Computed values

Crystal & Symmetry & Case & experiment & Method & Atomic volume [Å³/atom] \\
\hline
Ca2ZnN2 & I4/mmm & -2.4% uniaxial strain along [110] & unstrained Ca2ZnN2 (I4/mmm): volume = 16.26 Å³/atom (diffraction) & PET-MAD-S 1.6 (machine-learned potential) & 15.7 \\
Cu₂InGaO₄ & P3̄m1, no. 164 & +2.4% (101̄0) biaxial strain & - & PBE+D3(BJ) & 13.0 \\
Cs₂PtAuH₆ & Fm3̄m, no. 225 & - & - & PW91 & 16.5 \\
Na₂PbO₂ (sodium plumbite) & C2/c, no. 15 & - & - & r2SCAN & 19.1 \\
Ti₂Pd₃ & Cmcm, no. 63 & - & volume = 15.33 Å³/atom (diffraction) & PBE & 15.7 \\
InP & P-6m2 & - & InP (F-43m): volume = 25.03 Å³/atom (diffraction) & PBE & 22.1 \\
MoWTe₄ & C2/m, no. 12 & +1.2% uniaxial strain parallel to [010] & - & rev-vdW-DF2 & 25.6 \\
Zn₂SeS & P6₃mc, no. 186 & - & - & PBE & 22.0 \\
GaAl₃Sb₂As₂ & Amm2, no. 38 & - & - & MACE-MPA-0 (machine-learned potential) & 26.5 \\
ferroelectric orthorhombic zirconium(IV) oxide & - & - & volume = 11.28 Å³/atom (diffraction) & PET-OMAD-S (machine-learned potential) & 11.2 \\
InGaSb₂ & P3m1, no. 156 & at a pressure of 6 GPa & - & SevenNet-l3i5 (machine-learned potential) & 29.3 \\
Al3P2As & P3m1 & - & - & GFN1-xTB (tight binding) & 21.5 \\
SrSnS₃ & Amm2, no. 38 & at a pressure of 3 GPa & - & PET-OMat-S (machine-learned potential) & 24.3 \\
NbWSi₄ & C2/m, no. 12 & +1.5% uniaxial strain parallel to [010] & - & PET-OMAD-S (machine-learned potential) & 14.0 \\
BaSiN2 & P3m1 & - & BaSiN2 (Cmce): volume = 15.09 Å³/atom (150 K, diffraction) & PBE+D3(BJ) & 15.7 \\
GeSi4 & R3m & - & - & PET-OMat-S (machine-learned potential) & 21.0 \\